First-principles data

Within HSE06@PBE, the (11-20) surface of CuPt-ordered In0.5Ga0.5P [R3m, no. 160] (4.1 Å film) is found to have a CBM depth below vacuum of 3.35 eV.

The (010) surface of gamma-Y2Si2O7 [P21/c] (5.4 Å film) was studied in GGA-PBEsol, where its CBM depth below vacuum equals 2.48 eV.

The (10-10) surface of alpha-NaFeO2-type potassium bismuth sulfide (7.2 Å film) was studied in GGA-PBEsol, where its CBM depth below vacuum equals 4.24 eV.

Within GGA-PBE, a (11-20) film of LiSn2As2 (about 8 Å thick, with Zn for the outermost Sn) is found to have a CBM depth below vacuum of 4.32 eV.

The (100) surface of monoclinic InGaO3 [C2/m] (19.4 Å film) was studied in HSE06@PBE, where its CBM depth below vacuum equals 4.88 eV.

Within MS2, the (11-20) surface of rhombohedral alumina (Al2O3) [R-3, no. 148] (9.7 Å film) is found to have a CBM depth below vacuum of 3.48 eV. Experiment gives Al2O3 (phase not stated) an electron affinity of 1 eV.

The (110) surface of pyrite-type iridium oxide (3.4 Å film) was studied in r²SCAN+D3(BJ)-ATM, where its CBM depth below vacuum equals 5.02 eV.

A sheet of GaSe was studied in DFT-LDA, where its CBM depth below vacuum equals 4.01 eV.

Within HSE06@PBE, a sheet of monoclinic MoSSe [Cm, no. 8] (5 layers) (remark: doubtful) is found to have a CBM depth below vacuum of 4.01 eV.

A sheet of orthorhombic germanium monosulfide [Pnma, no. 62] (1 layer) was studied in TPSS, where its CBM depth below vacuum equals 3.28 eV. When GeS (Pnma) is measured, the electron affinity is 4.11 eV (photoemission ionisation energy minus band gap).

The (001) surface of monoclinic GeSiN2O [P21, no. 4] (4.8 Å film) was studied in GGA-PBEsol, where its CBM depth below vacuum equals 4.06 eV.

The (010) surface of monoclinic Bi4PO4Cl [C2/m, no. 12] (7.7 Å film) was studied in vdW-DF-C09, where its CBM depth below vacuum equals 3.47 eV.